Task: estimate the PBE result for a (100) slab of NbMoAs4 (space group C2/m) (film 12.6 angstroms in thickness).
Answer: workfunction 4.70 eV

Task: estimate the LDA result for a (11-20) film of TaN (tantalum nitride) (approximately 7 Å thick, with Mo on the outermost Ta sites).
Answer: workfunction 4.79 eV

Q: What does LDA give for a (110) slab of Fe2CoNi (space group P4/mmm) (film 3.4 angstroms in thickness)?
A: The workfunction is 5.12 eV.

Q: What does PBE give for a (110) slab of CoPtPdNi (space group P4mm) (film 7.5 angstroms in thickness)?
A: The workfunction is 4.74 eV.

Q: What does PBE+D3(BJ) give for a (10-11) slab of Sn4As3 (space group R-3m) (film 3.5 angstroms in thickness)?
A: The workfunction is 4.29 eV.

Q: What does r2SCAN give for a (110) slab of Cr2In (space group I4/mmm) (film 4.3 angstroms in thickness)?
A: The workfunction is 4.82 eV.

Q: What does PBE give for a (001) slab of ScGe (scandium monogermanide) (space group Cmcm) (film 5.6 angstroms in thickness)?
A: The workfunction is 3.61 eV.

Task: estimate the PBEsol result for a substitutional iodine impurity at the sulfur site in a sheet of Al4Te2SeS (1 of 4 replaced).
Answer: workfunction 3.91 eV

Task: estimate the PBE result for the (11-20) surface of Sc3InN4 (space group R-3m) (4.9 Å film).
Answer: workfunction 3.99 eV

Q: What does LDA give for a sheet of RhAsI (space group P3m1) (1 monolayer) (remark: doubtful)?
A: The workfunction is 4.71 eV.

Task: estimate the revPBE result for a (001) slab of WMo2Si6 (space group C222) (film 13.2 angstroms in thickness).
Answer: workfunction 4.32 eV

As measured, Lu (P63/mmc) has a work function of 3.3 eV (experimental value quoted from Michaelson's 1977 compilation).
Task: estimate the PBEsol result for a (0001) slab of Lu (lutetium) (space group P63/mmc) (film 10.7 angstroms in thickness).
Answer: workfunction 3.45 eV